Computed values

DFT-PBEsol gives rock salt scandium monosulfide (Fm-3m) (+3% biaxial strain in the (111) plane, other dimensions held) (remark: without LO-TO splitting) a highest phonon wavenumber at q = 0 (without LO–TO splitting) of 289 cm^-1.
DFT-PBEsol gives cubic lithium sulfide (+4.5% shear strain between [110] and [001]) (remark: without LO-TO splitting) a highest phonon wavenumber at q = 0 (without LO–TO splitting) of 393 cm^-1. Measurements on unstrained Li2S (Fm-3m) find a highest zone-centre phonon of 373 cm⁻¹ (powder, Raman spectroscopy).
DFT-PBEsol predicts that rhombohedral scandium indium nitride (ScInN2) (R-3m) (remark: without LO-TO splitting) has a highest phonon wavenumber at q = 0 (without LO–TO splitting) of 582 cm^-1.
MACE-MPA-0 (machine-learned potential) predicts that rock salt zirconium nitride (Fm-3m) (remark: without LO-TO splitting) has a highest phonon wavenumber at q = 0 (without LO–TO splitting) of 413 cm^-1.
PET-OMAD-S (machine-learned potential) predicts that spinel-type lithium molybdate (remark: without LO-TO splitting) has a highest phonon wavenumber at q = 0 (without LO–TO splitting) of 897 cm^-1.
DFT-PBEsol predicts that Heusler LuPd2In (Fm-3m) (remark: without LO-TO splitting) has a highest phonon wavenumber at q = 0 (without LO–TO splitting) of 141 cm^-1.
PET-OMAD-S (machine-learned potential) predicts that trigonal Ti-Ru-Al compound TiRu3Al2 (P-3m1) (remark: without LO-TO splitting) has a highest phonon wavenumber at q = 0 (without LO–TO splitting) of 332 cm^-1.
DFT-PBEsol predicts that B3 beryllium selenide (at 8 GPa) (remark: without LO-TO splitting) has a highest phonon wavenumber at q = 0 (without LO–TO splitting) of 573 cm^-1. As measured, BeSe (F-43m) has a highest zone-centre phonon of 501 cm⁻¹ (film, Raman scattering).
DFT-PBEsol predicts that tetragonal potassium magnesium phosphide (KMgP) (P4/nmm) (remark: without LO-TO splitting) has a highest phonon wavenumber at q = 0 (without LO–TO splitting) of 341 cm^-1.
PET-OMAD-S (machine-learned potential) predicts that cubic Sc-Au-Mg compound ScAu2Mg (Fm-3m) (remark: without LO-TO splitting) has a highest phonon wavenumber at q = 0 (without LO–TO splitting) of 251 cm^-1.
DFT-PBEsol predicts that tetragonal Bi2O2Se (bismuth oxyselenide) (I4/mmm) (remark: without LO-TO splitting) has a highest phonon wavenumber at q = 0 (without LO–TO splitting) of 434 cm^-1.
PET-OMAD-S (machine-learned potential) gives trigonal magnesium cadmium zinc sulfide (MgCdZnS3) (P3m1) (remark: without LO-TO splitting) a highest phonon wavenumber at q = 0 (without LO–TO splitting) of 365 cm^-1.